First-principles data

tetragonal CsAuCl3 perovskite, lattice parameters and atomic positions from r2SCAN+rVV10 by PBE0 → calculated band gap 1.6 eV
cesium sodium bismuth chloride (Cs2NaBiCl6) (space group Fm-3m, no. 225), lattice parameters and atomic positions from r2SCAN+rVV10 by G0W0@r²SCAN → calculated band gap 6.2 eV; vs measured: optical gap 3.1 eV (powder, diffuse reflectance)
Cd4P2I3 (space group Pbca, no. 61), lattice parameters and atomic positions from r2SCAN+rVV10 by r²SCAN with spin-orbit coupling → calculated band gap 1.9 eV
cesium bismuth bromide (Cs3Bi2Br9) (space group P-3m1, no. 164), lattice parameters and atomic positions from r2SCAN+rVV10 by HSE → calculated band gap 3.1 eV; vs measured: optical gap 2.62 eV (powder, absorption edge)
calcium magnesium orthosilicate olivine by HSE → calculated band gap 6.5 eV
Tl3TaS4 (space group I-43m, no. 217), lattice parameters and atomic positions from r2SCAN+rVV10 by DD-RSH-CAM with spin-orbit coupling → calculated band gap 3.0 eV; vs measured: optical gap 2.6 eV (optical transmittance edge)
lead chromate (PbCrO4) (space group P21/c, no. 14) by HSE06, corrected for spin-orbit coupling → calculated band gap 3.0 eV; vs measured: band gap 2.3 eV (monazite, monoclinic P21/n, optical absorption)
cubic Y2O3 (space group Ia-3), on the r2SCAN structure by evGW0 → calculated band gap 6.4 eV; vs measured: band gap 5.6 eV (approximate value)